Calculated properties

formula	symmetry	functional	G-modulus [GPa]	elastic modulus [GPa]	experiment
Pt2W2C	R-3m, No. 166	r2SCAN meta-GGA	94	254	-
SnS	P213	r2SCAN meta-GGA	9	23	SnS (Pnma): shear modulus 14.5 GPa (ultrasonic pulse echo), Young's modulus 39.6 GPa (ultrasonic pulse echo)
SrIrSb	Pnma	r2SCAN+rVV10	39	104	-
TlZr3C2S2	R-3m, No. 166	r2SCAN meta-GGA	32	88	-
Zr16BaC12O8	R-3m, No. 166	r2SCAN meta-GGA	71	178	-
Ni3Mo6GeN2	C2, No. 5	r2SCAN meta-GGA	115	302	-
CeRb2S3	C2/m, No. 12	r2SCAN+rVV10	18	47	-
SnCaAs	P4/nmm, No. 129	DFT (PBEsol)	25	64	-
HfTiO4 (hafnium titanate)	P-1, No. 2	r2SCAN meta-GGA	75	198	-
Ga2Ru3As5	I-43m, No. 217	r2SCAN+rVV10	102	253	-
ZnCr2O4 (zinc chromite)	Fd-3m, No. 227	r2SCAN meta-GGA	76	203	-
Ru2AcGe2	Fddd, No. 70	r2SCAN meta-GGA	42	114	-
PdThLu6Ge2Si10	Pm, No. 6	r2SCAN meta-GGA	36	96	-
Mo6HfS14I4Br2Cl6	C2/m, No. 12	r2SCAN+D4	4	12	-
Li17Zn15N16	Cmm2	r2SCAN meta-GGA	87	211	-
CaSrBN2Cl	Pnma, No. 62	r2SCAN meta-GGA	30	76	-
Al4InN5	I-4, No. 82	r2SCAN meta-GGA	113	285	-
norsethite barium magnesium carbonate	R-3m, No. 166	r2SCAN meta-GGA	37	96	-
NiCu8Ca7O16	Pmm2, No. 25	r2SCAN+U	47	126	-
CuLiSi2B12	Pc, No. 7	r2SCAN meta-GGA	135	325	-
BeHg2F4	P2/c, No. 13	r2SCAN meta-GGA	15	41	-
CaO (burnt lime)	I4/m, No. 87	r2SCAN meta-GGA	54	134	CaO (Fm-3m): shear modulus 81 GPa, Young's modulus 181 GPa (polycrystal, 273 K)
Ti3Ge2N2	P-3m1, No. 164	r2SCAN meta-GGA	96	244	-
Fe10BaGe5	P4/m, No. 83	r2SCAN meta-GGA	41	107	-